At the r2SCAN+rVV10 level, C7H7BrN2O [No. 2] shows a volume per atom of 10.3 Å^3/atom. Experimentally, it has a volume of 10.96 Å³/atom (295 K, diffraction). According to r²SCAN, Ca2RhZn2 [No. 71] has a volume per atom of 21.4 Å^3/atom. According to r2SCAN+rVV10, C13H18N6O [P-1] has a volume per atom of 8.5 Å^3/atom. According to r²SCAN, HoNiIn [No. 189] has a volume per atom of 19.6 Å^3/atom. At the r²SCAN level, RuRh3 [No. 221] shows a volume per atom of 13.7 Å^3/atom. At the r²SCAN level, CaMg10Ag2 [No. 69] shows a volume per atom of 22.6 Å^3/atom. At the r²SCAN level, Li2Ni3Ge2 [No. 166] shows a volume per atom of 12.7 Å^3/atom. According to r²SCAN, Zr4Ir [I4/m] has a volume per atom of 20.8 Å^3/atom. At the r2SCAN+rVV10 level, N3S4O2F [P21/c] shows a volume per atom of 15.7 Å^3/atom. According to r²SCAN, Ba2Au3Al [No. 25] has a volume per atom of 28.5 Å^3/atom. According to r²SCAN, MgGa4Al [No. 12] has a volume per atom of 18.1 Å^3/atom. According to r2SCAN+rVV10, C15H10O2 [P-1] has a volume per atom of 9.3 Å^3/atom. Measurements on it find a volume of 9.78 Å³/atom (296 K, diffraction). According to r2SCAN+U, CsTlNiF6 [Imma] has a volume per atom of 17.6 Å^3/atom. At the r2SCAN+U level, Li4CrVO6 [No. 5] shows a volume per atom of 8.4 Å^3/atom. At the r2SCAN+rVV10 level, FrKTe2 [P-62m] shows a volume per atom of 49.9 Å^3/atom. At the r²SCAN level, K3Rh2IrO6 [No. 12] shows a volume per atom of 12.7 Å^3/atom. At the r2SCAN+rVV10 level, C12H9ClFNO3 [P-1] shows a volume per atom of 9.5 Å^3/atom. According to r2SCAN+U, UPuO4 [R-3m] has a volume per atom of 13.5 Å^3/atom. According to r2SCAN+U, CsNiGaF6 [No. 74] has a volume per atom of 15.0 Å^3/atom. According to r2SCAN+U, Fe5Ge3O12 [Fdd2] has a volume per atom of 11.2 Å^3/atom. According to r²SCAN, NaPaF5 [No. 15] has a volume per atom of 17.6 Å^3/atom. At the r2SCAN+U level, GdCu3(OH)6Cl3 [No. 164] shows a volume per atom of 11.8 Å^3/atom. According to r²SCAN, Y3Rh8Sn [R3m] has a volume per atom of 17.3 Å^3/atom. According to r2SCAN+rVV10, Sr3SnS4 [No. 25] has a volume per atom of 26.7 Å^3/atom. According to r²SCAN, NbCrB4 [No. 191] has a volume per atom of 8.6 Å^3/atom. According to r2SCAN+rVV10, Na2Pb(OH)6 [No. 148] has a volume per atom of 9.6 Å^3/atom. At the r²SCAN level, BaEuH2Br2 [No. 99] shows a volume per atom of 23.2 Å^3/atom. According to r²SCAN, Sc2Mn3Rh [No. 194] has a volume per atom of 16.5 Å^3/atom. According to r²SCAN, Sr4Ru3O10 [No. 139] has a volume per atom of 12.8 Å^3/atom. Experimentally, Sr4Ru3O10 (Cmce) has a volume of 12.87 Å³/atom (diffraction). At the r²SCAN level, ScZr2Zn [I4/mmm] shows a volume per atom of 21.0 Å^3/atom. At the r²SCAN level, Sc6MgAg5 [No. 71] shows a volume per atom of 20.3 Å^3/atom. At the r2SCAN+rVV10 level, CsAsH [No. 12] shows a volume per atom of 27.7 Å^3/atom.